DFT results

| Compound | Space group | System | Method | Remark | Result | measured |
|---|---|---|---|---|---|---|
| CuPt-ordered InGaP2 | - | +0.75% biaxial strain in the (0001) plane | PBE | - | calculated energy band gap 0.49 eV | unstrained InGaP2 (CuPt-ordered, R3m): band gap = 1.8 eV (298 K, spontaneously ordered sample, approximate value) |
| Pb2NbTiO6 | P4/mmm | +2.4% biaxial strain in the (110) plane | LDA | - | half-trace of the in-plane stress tensor (compression negative) 6.705 GPa | - |
| PbAlS2F | P4/mmm | - | LDA | - | minimum optical phonon frequency ω_min at the Γ point (imaginary modes negative) -25.03 1/cm | - |
| SnGe5Si2 | R3m | +0.75% biaxial strain in the (0001) plane | PET-OMAD-S (machine-learned potential) | - | V/N 23.6 A^3/atom | - |
| zinc silicon nitride (ZnSiN2) | P3m1 | +1% uniaxial strain along [0001], other dimensions held | PBEsol | - | minimum optical phonon frequency ω_min at the Γ point (imaginary modes negative) 163.4 1/cm | - |
| Al2SeS | - | isolated sheet | r²SCAN | - | CBM depth below vacuum 3.87 eV | - |
| NaLaHfTiO6 | F-43m | - | PBEsol | - | formation enthalpy -3.19 eV per atom | - |
| PbGa2O4 | Cc | -0.75% biaxial strain in the (001) plane | PBE | - | maximum first-shell Pb–neighbour separation r_max 2.434 Å; strain component in the direction normal to (001) 0.487 % | - |
| SnGeO4 | P2_1/c | +1% biaxial strain in the (001) plane, other dimensions held | HSE06@PBE | - | calculated direct gap Eg,dir 2.227 eV | - |
| Se | P3121 | - | PET-OMAD-S+D3(BJ) (machine-learned potential) | - | V/N 22.4 A^3/atom | volume = 27.26 Å³/atom (diffraction) |
| TaNSe | P2_1/c | - | LDA | - | V/N 14.1 A^3/atom | - |
| GeSi3 | R3m | -2% biaxial strain in the (0001) plane | r²SCAN | - | E_strained − E_unstrained 11.88 meV per atom; half-trace of the in-plane stress tensor (compression negative) -4.736 GPa | - |
| silicon-XII | - | +1% biaxial strain in the (0001) plane | PBEsol | without LO-TO splitting | top zone-centre optical mode 476 1/cm | unstrained Si (diamond, Fd-3m): highest zone-centre phonon = 520.2 cm⁻¹ (single crystal, 298 K, Raman scattering) |
| cubic perovskite barium titanium oxide | - | - | rigid-ion Morse (force field) | - | modulus of rigidity (Hill average) 87.75 GPa; modulus of elasticity (Hill average) 223.2 GPa; elastic stiffness constant C11 227.5 GPa; elastic stiffness constant C12 130.5 GPa; elastic stiffness constant C44 130.5 GPa; Poisson's ratio from the Hill-averaged bulk and shear moduli 0.272 | Young's modulus = 120 GPa (cubic, ceramic, above Tc), C11 = 214 GPa (cubic), C12 = 140 GPa (cubic), C44 = 119 GPa (cubic); BaTiO3 (P4mm): Poisson's ratio = 0.3 (ceramic, approximate value); BaTiO3 (tetragonal, P4mm): shear modulus = 67 GPa (293 K, polycrystal average from single-crystal data) |
| AlMn | P4/mmm | - | PBEsol | not the ground state | net magnetization 0.00 μB/atom | - |
| Cd3HgTe4 | Pm | -3% uniaxial strain along [010] | Stillinger-Weber (force field) | - | V/N 33.5 A^3/atom | - |
| ScGaAl2N4 | P-42m | at 15 GPa | PBEsol | - | minimum optical phonon frequency ω_min at the Γ point (imaginary modes negative) 204.0 1/cm; ⟨ε∞⟩ 5.592 | - |
| GaInSb2 | P3m1 | - | revPBE | - | formation enthalpy -0.15 eV per atom | - |
| MgLu4Pd2Zn | R-3m | - | PBE | - | electronic density of states near the Fermi level (within about 0.2 eV) 0.533 states/eV per atom | - |
| Li4PbSe2I2 | P4/mmm | - | MACE-MPA-0 (machine-learned potential) | - | formation enthalpy -1.05 eV per atom | - |
| RuNiAl2 | P4/mmm | +1.2% uniaxial strain along [001] | PET-OMat-S (machine-learned potential) | - | V/N 12.9 A^3/atom | - |
| Zn2As3I | C2/c | - | PBE | - | shortest As–neighbor distance in the first coordination shell 2.455 Å; maximum first-shell As–neighbour separation r_max 2.560 Å | - |
| Ge5Si3 | P3m1 | - | PBE | - | lattice parameter a 3.986 Å; c 13.08 Å; mass density 4.127 g cm⁻³; avg. NN distance rNN 2.438 Å; shortest Ge–neighbor distance in the first coordination shell 2.426 Å; maximum first-shell Ge–neighbour separation r_max 2.485 Å | - |
| ScGa2Al2N5 | C2/m | - | LDA | - | calculated direct gap Eg,dir 2.205 eV | - |
| tungsten triselenide (WSe3) | P4/ncc | -1.5% biaxial strain in the (001) plane | GFN1-xTB (tight binding) | doubtful: it relaxed to a cell whose proportions differ from the given one's by over 8% | harmonic average of the effective mass of holes over crystal directions 1.037 m_0; E_strained − E_unstrained 3.929 meV per atom; half-trace of the in-plane stress tensor (compression negative) -1.589 GPa | - |
| Na2NiCl4 | I4_1/amd | - | PBEsol | doubtful | spin polarization near the Fermi level -99.71 % | - |
| CaZn2 | P6/mmm | +2% biaxial strain in the (0001) plane | r²SCAN | - | electronic density of states near the Fermi level (within about 0.2 eV) 0.605 states/eV per atom; avg. Fermi velocity vF 5.926 10⁵ m/s; half-trace of the in-plane stress tensor (compression negative) 1.196 GPa | - |
| Zr2Fe3Ge | P63/mmc | +1% uniaxial strain along [0001] | PBE | - | average transverse strain -0.206 % | - |
| Ge3Si3N8 | C2 | -3% biaxial strain in the (100) plane | HSE06@PBE | - | calculated energy band gap 4.52 eV | - |
| MgSnZn2O4 | C2/m | at 12 GPa | r²SCAN | - | calculated direct gap Eg,dir 1.084 eV | - |
| MgMnZnN3 | Cc | no spin | optB88-vdW | doubtful: it includes the strain energy of another functional's geometry | E − EFM (FM-initialized reference) 197.9 meV per Mn atom | - |
| CsPbSnI5 | Fmmm | - | LDA | - | formation enthalpy -1.27 eV per atom | - |